PET-MAD-S 1.6 (machine-learned potential) predicts that lanthanum monoselenide (LaSe) (space group Fm-3m) (with the lattice vectors of LaS) (remark: without LO-TO splitting) has a top optical phonon of 195 cm-1. In experiments on unstrained GaS (hexagonal layered, P63/mmc), the highest zone-centre phonon is 360 cm⁻¹ (300 K, Raman spectroscopy). PBE+D3(BJ) predicts that β-gallium(II) sulfide (space group P6_3/mmc) (ε_biax = +1.5% in the (0001) plane) (remark: without LO-TO splitting) has a top optical phonon of 349 cm-1. PET-OMat-S (machine-learned potential) gives CsLa2CAs (space group P4mm) (remark: without LO-TO splitting) a top optical phonon of 220 cm-1. MACE-MPA-0 (machine-learned potential) gives GeGa2S4 (space group I-4m2) (remark: without LO-TO splitting) a top optical phonon of 327 cm-1.